Calculated properties

inverse perovskite LiSrH3 in Pm-3m / DD-r²SCANH with spin-orbit coupling / calculated bandgap energy 3.7 eV
ScAgPo₂ in #164 / HSE06 / calculated bandgap energy 0.7 eV
CuTeSeCl in P21/c / r²SCAN+rVV10 / calculated bandgap energy 0.9 eV
Na₂ZnS₂ in #72 / HSE06 / calculated bandgap energy 3.7 eV
Au8Sc7NbS16 in C2/m / r²SCANh / calculated bandgap energy 1.0 eV
Ti₂CoRh in #123 / r2SCAN / calculated bandgap energy 0.0 eV
BeRu₁₅C₆₄O₆₄ in #12 / HSE06 / calculated bandgap energy 1.0 eV
Be₃₆Si(CN₂)₃₅N₂ in #121 / HSE06 / calculated bandgap energy 3.9 eV
SrLaGa₃O₇ in #35 / HSE06 / calculated bandgap energy 5.0 eV
HfS₃ in #11 / an optimally tuned hybrid with spin-orbit coupling / calculated bandgap energy 2.3 eV [experiment: optical gap = 2.8 eV (ZrSe3 type, optical absorption)]
Cu2CdSiTe2S2 in C2 / HSE06 / calculated bandgap energy 1.7 eV
In₇WSe₂₀ in #1 / HSE06 / calculated bandgap energy 1.1 eV
Mg₁₅WSi₁₆O₄₈ in #8 / HSE06 / calculated bandgap energy 2.6 eV
Fe₂NiPt₄Cu in #99 / r2SCAN / calculated bandgap energy 0.0 eV
AcPdSi3 in I4mm / r2SCAN / calculated bandgap energy 0.0 eV
InGaAl₂O₆ in #15 / HSE06 / calculated bandgap energy 3.5 eV
TbCu₃Te₃ in #148 / an optimally tuned hybrid (remark: 4f levels left out) / calculated bandgap energy 1.4 eV
Ag₂HgGeS₄ in #7 / HSE06 / calculated bandgap energy 1.5 eV
Mg₈Cd₁₅SnS₂₄ in #1 / r²SCANh / calculated bandgap energy 1.8 eV
Ca₆Pt₂N in #14 / HSE06 / calculated bandgap energy 0.0 eV
Pb₁₆Ti₁₅RuO₄₈ in #107 / HSE06 / calculated bandgap energy 2.2 eV
Zn5Se4S in R3m / HSE06 / calculated bandgap energy 2.4 eV [experiment: ZnS0.2Se0.8 (P63mc): band gap = 2.84 eV (nanostructure, UV-vis absorption edge)]
monoclinic Sr₂ZnWO₆ / an optimally tuned hybrid with spin-orbit coupling / calculated bandgap energy 5.1 eV
GaAl3N4 in Pm / evGW0 / calculated bandgap energy 5.7 eV [experiment: Al0.75Ga0.25N (alloy, wurtzite, P63mc): band gap = 5.25 eV (film, 300 K, deep-UV photoluminescence)]